Simulation summary

formula	space group	system	theory	remark	calculated VBM–CBM gap [eV]	experimental value
GeS	R3m	-	AM05	-	0.29	GeS (orthorhombic layered, Pnma): band gap 1.69 eV (80 K, optical absorption)
trigonal Sr$_{2}$GeMnO$_{6}$	No. 164	-	PBEsol	not the ground state	1.31	-
monoclinic SnSc$_{2}$SiO$_{7}$	No. 8	-	PBEsol	-	3.94	-
monoclinic CuNi$_{2}$Co	No. 12	(001) biaxial strain, ε = +2%	PBEsol	-	0.00	-
KBaSnNbO6	F-43m	-	HSE06@PBE	-	5.13	-
monoclinic ordered W$_{0.5}$Mo$_{0.5}$O$_{3}$	No. 4	(001) biaxial strain, ε = +2%	r²SCAN+rVV10	-	1.54	-
hexagonal ordered Zr$_{0.5}$Ti$_{0.5}$N	No. 187	-	LAK	-	0.00	-
monoclinic Mo$_{3}$NbN$_{4}$	No. 10	-0.5% [001] uniaxial strain	PBEsol	-	0.00	-
monoclinic ordered Hf$_{0.25}$Ti$_{0.75}$Si	No. 6	(001) biaxial strain, ε = +1%	optB86b-vdW	-	0.00	-
hexagonal Au$_{2}$Th	No. 191	-	AM05	-	0.00	-
Ge2Ga2O5	P-3m1	at 1.5 GPa	GW (G₀W₀@PBE)	-	1.00	-
ordered Ga$_{2}$Se$_{0.5}$S$_{2.5}$	-	2D sheet, in the unit cell of Sc$_{4}$SeS$_{5}$	PBEsol0	-	3.72	-
orthorhombic MgSrF$_{4}$	No. 31	-	HSE06@PBE	-	8.22	-
tetragonal TaYS$_{4}$	No. 115	-	r2SCAN	-	0.00	-
monoclinic ordered Sn$_{0.25}$Ge$_{0.75}$Se	No. 6	-	HSE06@PBE	-	0.98	-
RbCsPtI6	F-43m	-	HSE06@PBE	-	1.05	-
Cu2AlGaO4	P-3m1	-	PBE0	-	3.69	CuAl0.5Ga0.5O2 (alloy, R-3m): band gap 2.84 eV (optical absorption)
Ge3Sn	P-3m1	+1.6% biaxial strain in the (0001) plane	PBE0	doubtful: the step to a band edge, which was taken from another method's bands, may not hold here	0.49	-
triclinic CHfSiO$_{6}$	No. 1	-	GW (G₀W₀@PBE)	-	7.32	-
rhombohedral AlInMgO$_{4}$	No. 160	(0001) biaxial strain, ε = +1.6%	r2SCAN	-	3.20	-
beta-AuSe	C2/m	started as C2/m (form 1)	LDA	-	0.00	band gap 0.7 eV (β, bulk)
hexagonal Na$_{2}$SeO	No. 187	-	HSE06@PBE	-	1.33	-
trigonal CaAs$_{2}$O$_{6}$	No. 162	-	PBE	-	3.29	-
wurtzite ZnO	-	+1% [11$\bar{2}$0] uniaxial strain	LDA	-	0.72	unstrained ZnO (P63mc): band gap 3.37 eV (300 K)